Simulation summary

With optB86b-vdW, we obtain for BaPd(IO3)4 (#1) a volume per atom of 16.1 A^3/atom. When BaPd(IO3)4 (P1) is measured, the volume is 16.60 Å³/atom (293 K, diffraction).